Simulation summary

When Te2Se [P6_3mc] (at 1.5 GPa) is calculated with HISS, the theoretical E_g is 0.79 eV.
When Be2BaAs2 [I4/mmm] is calculated with DFT-r2SCAN, the conduction-band effective mass is 0.50 mₑ.
We ran HISS on AlInHg2F4 [P1] and found that its theoretical direct band gap is 0.839 eV.
When SnSc3O [Pm-3m] is calculated with PET-OMAD-S (machine-learned potential) (remark: without LO-TO splitting), the highest optical phonon frequency at Γ is 483 cm⁻¹.
We ran DFT-PBEsol on Fe2SrSiP [I4mm] and found that its lowest optical-branch frequency at the BZ center (negative for an imaginary mode) is 151.8 cm⁻¹.
When AlAu5Hf [P4/mmm] is calculated with HSE12s, the DOS within ~0.2 eV of E_F is 0.408 states/eV per atom.
We ran DFT-r2SCAN on BeZn4Se2Te3 [Cm] and found that its static dielectric constant ε_0 is 9.9.
We ran DFT-PBEsol on Pb2Rb2S3 [C2/m] and found that its conduction-band effective mass is 0.79 mₑ.
We ran rev-vdW-DF2+SOC on full-Heusler Co2MnGe (+1.6% uniaxial strain along [111]) and found that its net spin moment is 1.25 μ_B/atom. Experimentally, unstrained Co2MnGe (L2_1, Fm-3m) has a saturation moment per atom of 1.21 μB.
When Al2Ga2InN5 [Imm2] is calculated with DFT-PBEsol, the speed of sound (longitudinal, polycrystalline) is 7.559 km/s, the v_t (polycrystal) is 4.183 km/s and the Debye temperature from elastic wave velocities is 610.6 K.
When VRuCu2 [P4/mmm] is calculated with DFT-PBEsol, the elastic stiffness c13 is 165.1 GPa, the elastic stiffness c33 is 296.7 GPa, the elastic stiffness c44 is 126.1 GPa and the VRH Poisson's ratio is 0.346.
When Al3AsSb2 [P3m1] (at 2 GPa) is calculated with DFT-HSE06, the mean atomic volume is 26.3 Å³/atom.
We ran DFT-PBEsol on IrSiSe [P2_1/c] (remark: doubtful) and found that its static dielectric constant ε_0 is 21.4.
We ran DFT-HSE06 on Pd2NiMg3 [P4/mmm] and found that its DOS within ~0.4 eV of E_F is 0.263 states/eV per atom.
When PdFe4Cr [F-43m] is calculated with DFT-r2SCAN, the lowest optical-branch frequency at the BZ center (negative for an imaginary mode) is 107.4 cm⁻¹.
When La3GeSeS [C2] is calculated with DFT-r2SCAN, the ρ is 5.829 g/cc, the mean nearest-neighbor separation is 3.028 Å, the Se–neighbour distance averaged over the 6 closest atoms is 3.086 Å and the S–neighbour distance averaged over the 6 closest atoms is 3.039 Å.
We ran DFT-PBEsol on YSbO2F2 [P-4m2] and found that its E_f is -2.76 eV per atom.
We ran DFT-PBEsol on CdMg2S2Se [R3m] and found that its conduction-band effective mass is 0.18 mₑ.
When AgZr2Sc2 [I4/mmm] is calculated with rev-vdW-DF2, the mean atomic volume is 21.6 Å³/atom.
We ran DFT-PBEsol on rock-salt ZrC [Fm-3m] (+2% uniaxial strain along [111], other dimensions held) and found that its lowest optical-branch frequency at the BZ center (negative for an imaginary mode) is 417.9 cm⁻¹.
We ran HSE03 on HfCuAgSe3 [Cmcm] (on the lattice of InCuHfSe3) and found that its theoretical direct band gap is 0.625 eV.
We ran DFT-PBEsol on Cd2AgCuBa2S5 [Cm] (remark: doubtful) and found that its mean clamped-ion dielectric constant is 7.395 and its directionally averaged long-wavelength refractive index is 2.719.
When NiMnP4 [P2/m] is calculated with DFT-HSE06, the lowest optical-branch frequency at the BZ center (negative for an imaginary mode) is 211.9 cm⁻¹.
We ran optB88-vdW on Cs2Rb2OIBr [I4mm] and found that its mean atomic volume is 38.8 Å³/atom.
We ran DFT-r2SCAN on Ti2In [Cmcm] (-1.5% biaxial strain in the (001) plane) and found that its DOS within ~0.2 eV of E_F is 0.811 states/eV per atom, its energy difference ΔE with respect to the unstrained lattice is 6.826 meV/atom and its mean in-plane stress (negative in compression) is -4.156 GPa.
We ran DFT-HSE06 on MoSnS4 [Cm] (+3% biaxial strain in the (100) plane) and found that its DOS within ~0.2 eV of E_F is 0.246 states/eV per atom.
We ran DFT-r2SCAN on PtGe2 [Fm-3m] (on the lattice of PtSn2) (remark: doubtful) and found that its average v_F is 7.756 10⁵ m/s.
We ran PBEsol0 on CaSrSi [F-43m] and found that its mean atomic volume is 33.0 Å³/atom. In the lab, CaSrSi (Pnma) shows a volume of 30.63 Å³/atom (diffraction).
We ran PBE0-1/3 on SrKSb [P6_3/mmc] and found that its theoretical E_g is 2.03 eV.
We ran PBEsol+SOC on C15 LaRh2 [Fd-3m] and found that its DOS within ~0.2 eV of E_F is 0.555 states/eV per atom.
We ran DFT-r2SCAN on Cd3Ca2Se4Te [Cm] (+0.75% uniaxial strain along [100]) and found that its theoretical direct band gap is 1.566 eV.
We ran DFT-PBEsol on NbAgIn2 [P4/mmm] and found that its DOS within ~0.2 eV of E_F is 0.349 states/eV per atom, its average v_F is 4.899 10⁵ m/s, its Voigt–Reuss–Hill shear modulus is 54.97 GPa, its isotropic Young's modulus in the Voigt–Reuss–Hill (VRH) scheme is 143.2 GPa, its elastic stiffness c11 is 176.0 GPa and its elastic stiffness c12 is 86.40 GPa.